Computed values

When CdS (space group P63mc) is calculated with Stillinger-Weber (force field), the average volume per atom is 25 A^3/atom. When CdS (F-43m) is measured, the volume is 24.81 Å³/atom (diffraction).

We ran PBE+D3(BJ) on ZrSn3S8 (space group C2/m) and found that its average volume per atom is 22 A^3/atom.

We ran PBE+U on MnSb2O6 (space group P321) and found that its average volume per atom is 12 A^3/atom. As measured, it has a volume of 11.75 Å³/atom (diffraction).

We ran SevenNet-l3i5 (machine-learned potential) on Ir2Ni6GeSi7 (space group Pm) (-0.5% biaxial strain in the (001) plane) and found that its average volume per atom is 13 A^3/atom.

When alpha-ZrSi (-3% biaxial strain in the (001) plane) is calculated with PET-OMat-S (machine-learned potential), the average volume per atom is 17 A^3/atom. Experimentally, unstrained ZrSi (Pnma) has a volume of 17.41 Å³/atom (diffraction).

When beta-Sn3N4 (space group P63/m) is calculated with GGA-PBEsol, the average volume per atom is 17 A^3/atom.

When monoclinic WO3 (space group P21/c) is calculated with GGA-PBEsol, the average volume per atom is 14 A^3/atom. In the lab, it shows a volume of 13.24 Å³/atom (diffraction).

We ran WC on Cd3SeTe2 (space group Imm2) and found that its average volume per atom is 32 A^3/atom.